We ran MACE-MPA-0 (machine-learned potential) on Li₅OSb (F4̄3m, no. 216) and found that its lowest optical phonon at the zone centre (negative if imaginary) is -50.71 cm⁻¹.

Measurements on unstrained Y2O3 (Ia-3) find a band gap of 5.6 eV (approximate value). We ran PBEsol on hexagonal yttrium oxide (P3̄m1, no. 164) (applied [112̄0]–[0001] shear of +3%) and found that its computed band gap is 4.11 eV.

When B2 NiMn (Pm-3m) (at 20 GPa) is calculated with PBEsol, the net moment is 2.10 μB per atom.

When CaCd9Co2 (P6/mmm) is calculated with PBE, the density of states within about 0.4 eV of the Fermi level is 0.673 states/eV per atom, the spin polarisation near the Fermi level is -48.59 % and the largest spin moment on one atom is 1.381 μB.

We ran PBE on ZrSi2N4 (Pm) and found that its volume is 12.4 Å³ per atom.

When KNbO3 (Amm2) (+3% shear strain between [001] and [010]) is calculated with PBE, the computed smallest direct gap is 2.923 eV.

When Al₃C₆Zr₄ (P6₃/mmc, no. 194) is calculated with PBE (remark: doubtful: it includes the strain energy of another functional's geometry), the energy of formation is -0.66 eV per atom.

When As₄IKO₆ (P6/mmm, no. 191) (under biaxial strain of +1.5% in the (0001) plane) is calculated with SCAN, the hole mass (harmonic mean over directions) is 1.153 m_e.

When TiNbO4 (Pca21) (-2.4% biaxial strain in the (100) plane) is calculated with MACE-MPA-0 (machine-learned potential), the volume is 11.7 Å³ per atom.

When AlGa₃In₂P₆ (P3m1, no. 156) (in the In₂Ga₃AlAs₆ lattice) is calculated with PBEsol, the mean distance to the nearest neighbour is 2.472 Å and the mean distance from the P site to its 4 nearest neighbours is 2.517 Å.

When AgAs₂Sn₂ (R3̄m, no. 166) is calculated with PBEsol, the volume is 22.8 Å³ per atom.

We ran PBEsol on InNiSn (F4̄3m, no. 216) and found that its energy of formation is -0.23 eV per atom.

We ran PBE on Co₄CrTi (F4̄3m, no. 216) (under biaxial strain of -0.75% in the (001) plane) and found that its volume is 12.0 Å³ per atom.

When Sn2GeSiO8 (Cmm2) is calculated with LDA, the computed smallest direct gap is 1.696 eV.

We ran PET-OMAD-S (machine-learned potential) on La₂Sc₂Si₃ (P6̄m2, no. 187) and found that its elastic constant C44 is 0.70 GPa.

In the lab, SiO2 (amorphous) shows an electron mass of 0.5 m_e (film, tunnelling effective mass, thermally grown thin oxide, Fowler-Nordheim tunnelling). When high quartz (silica) ([11̄00] axis strained uniaxially by +1.5%) is calculated with r2SCAN, the mean electron mass is 0.52 electron masses.

When Ga₆InN₈Y (P4̄2m, no. 111) is calculated with rSCAN, the computed smallest direct gap is 1.696 eV.

When Li2TaNbO6 (R3) is calculated with PBE (remark: doubtful), the mean electron mass is 1.21 electron masses.

We ran PBE on Li₂Mn₃NiO₈ (R3̄m, no. 166) (remark: not the ground state) and found that its lattice constant a is 5.771 Å, its lattice constant c is 14.51 Å, its density is 4.350 g/cm³, its mean distance to the nearest neighbour is 1.929 Å, its shortest distance from Mn to its first shell of neighbours is 1.909 Å and its longest distance from Mn to its first shell of neighbours is 1.952 Å.

We ran PET-OMAD-S (machine-learned potential) on MoN₃TaW (P6̄m2, no. 187) and found that its lowest optical phonon at the zone centre (negative if imaginary) is 55.65 cm⁻¹.

Experimentally, unstrained La2O3 (Ia-3) has a volume of 18.62 Å³/atom (diffraction). When hexagonal lanthanum oxide ([11̄00] axis strained uniaxially by -1.5%) is calculated with LDA, the volume is 15.8 Å³ per atom.

When B4 magnesium sulfide (+1.6% biaxial (0001) strain at constant perpendicular cell length) is calculated with PET-OMat-S (machine-learned potential), the energy relative to the unstrained cell is 4.526 meV/atom and the mean in-plane stress, positive in tension is 1.918 GPa.

We ran PBE on CoFeMn₂ (F4̄3m, no. 216) (under biaxial strain of +1% in the (111) plane) and found that its net moment is 1.71 μB per atom.

We ran PBE on titanium (Im3̄m, no. 229) and found that its density of states within about 0.2 eV of the Fermi level is 2.306 states/eV per atom and its mean Fermi velocity is 2.952 10⁵ m/s.